| Compound | Space group | System | Functional | Result | lab value |
|---|---|---|---|---|---|
| AlZr₂Si₂ | C2/c | - | r²SCAN | unit cell dimension a 9.285 Å; lattice constant b 5.233 Å; unit-cell parameter c 7.253 Å; ρ 5.188 g/cm^3; average nearest-neighbor distance 2.585 Å; cell angle beta (conventional cell) 105.2 deg | - |
| Pt₈Co | I4/mmm | -0.75% isotropic strain within the (001) plane | r²SCAN | unit cell dimension a 8.244 Å; unit-cell parameter c 3.935 Å; ρ 20.11 g/cm^3; average nearest-neighbor distance 2.698 Å; d_min(Pt–first shell) 2.683 Å; maximum first-shell bond length around platinum 2.831 Å | - |
| GaInTe | P3m1 | under uniaxial strain of +2% in the [0001] direction | r²SCAN | unit cell dimension a 4.191 Å; unit-cell parameter c 5.432 Å; ρ 6.274 g/cm^3; average nearest-neighbor distance 2.938 Å; d_min(In–first shell) 3.010 Å; maximum first-shell bond length around indium 3.165 Å | - |
| NaBrF₂ | P6₃/mmc | under 8 GPa pressure | r²SCAN | unit cell dimension a 3.478 Å; unit-cell parameter c 11.59 Å; ρ 3.856 g/cm^3; average nearest-neighbor distance 2.025 Å; d_min(F–first shell) 1.962 Å; maximum first-shell bond length around fluorine 1.962 Å | - |
| CsNO₃ | Pmmn | - | HSE | unit cell dimension a 5.822 Å; lattice constant b 6.201 Å; unit-cell parameter c 5.118 Å; ρ 3.504 g/cm^3; average nearest-neighbor distance 1.639 Å | CsNO3 (P31): density 3.66 g/cm³ (298 K) |
| CdSiPBi | I212121 | +2.4% uniaxial strain along [010] | r²SCAN | unit cell dimension a 5.836 Å; lattice constant b 6.405 Å; unit-cell parameter c 11.50 Å; ρ 5.880 g/cm^3; average nearest-neighbor distance 2.482 Å; d_min(Cd–first shell) 2.668 Å | - |
| C₅H₃ClN₂O₂ | P1 | under 2 GPa pressure | r²SCAN+D3(BJ) | unit cell dimension a 3.513 Å; lattice constant b 5.651 Å; unit-cell parameter c 6.833 Å; ρ 1.998 g/cm^3; average nearest-neighbor distance 1.224 Å; d_min(H–first shell) 1.079 Å | C5H3ClN2O2 (P1): a = 3.76, b = 5.864, c = 7.019 Å (single crystal, 100 K, single-crystal X-ray diffraction, on the paper's own axes) |
| ordered Mo₀.₅W₀.₅Ge₂ | Cmmm | under 3 GPa pressure | r²SCAN | unit cell dimension a 4.671 Å; lattice constant b 8.143 Å; unit-cell parameter c 4.673 Å; ρ 10.66 g/cm^3; average nearest-neighbor distance 2.656 Å; d_min(Mo–first shell) 2.683 Å | - |
| CaHe₂ZrF₆ | Fm3̄m | - | r²SCAN | unit cell dimension a 8.539 Å; ρ 2.703 g/cm^3; average nearest-neighbor distance 2.240 Å | - |
| Al₂In₃AsSb₄ | R3m | under 2 GPa pressure | r²SCAN | unit cell dimension a 4.412 Å; unit-cell parameter c 53.95 Å; ρ 5.260 g/cm^3; average nearest-neighbor distance 2.642 Å; d_min(Al–first shell) 2.435 Å; maximum first-shell bond length around aluminum 2.676 Å | - |
| ordered In₀.₈Ga₀.₂P | I4̄ | - | r²SCAN | unit cell dimension a 9.187 Å; unit-cell parameter c 5.817 Å; ρ 4.626 g/cm^3; average nearest-neighbor distance 2.462 Å | - |
| A15 SnTa₃ | - | under uniaxial strain of -0.5% in the [111] direction | r²SCAN | unit cell dimension a 5.295 Å; ρ 14.80 g/cm^3; average nearest-neighbor distance 2.725 Å; d_min(Sn–first shell) 2.956 Å; maximum first-shell bond length around tin 2.964 Å | unstrained SnTa3 (Pm-3n): a = 5.278 Å (X-ray diffraction) |
| Pt2SSe | P-4m2 | -2% uniaxial strain along [110] | HSE | unit cell dimension a 3.583 Å; unit-cell parameter c 6.228 Å; ρ 10.41 g/cm^3; average nearest-neighbor distance 2.354 Å; d_min(S–first shell) 2.335 Å; maximum first-shell bond length around sulfur 2.335 Å | - |
| 2H-WSe₂ | - | - | r²SCAN+rVV10 | unit cell dimension a 3.300 Å; unit-cell parameter c 13.15 Å; ρ 9.153 g/cm^3; average nearest-neighbor distance 2.531 Å; d_min(Se–first shell) 2.531 Å; maximum first-shell bond length around selenium 2.531 Å | a = 3.3 Å, density 9 g/cm³ (hexagonal) |
| Ga | R-3m | - | r²SCAN | unit cell dimension a 7.000 Å; ρ 5.343 g/cm^3; average nearest-neighbor distance 2.519 Å; average distance from Ga to its 6 nearest neighbors 2.624 Å | Ga (Cmce): density 5.9 g/cm³ (298 K, rounded value) |
| BaS₃ | P4̄2₁m | +1% isotropic strain within the (001) plane | HSE | unit cell dimension a 6.969 Å; unit-cell parameter c 4.182 Å; ρ 3.819 g/cm^3; average nearest-neighbor distance 2.355 Å; d_min(S–first shell) 2.059 Å; maximum first-shell bond length around sulfur 2.059 Å | unstrained BaS3 (P-421m): a = 6.871, c = 4.168 Å (single crystal, X-ray diffraction), density 3.94 g/cm³ (single crystal, X-ray density, X-ray diffraction) |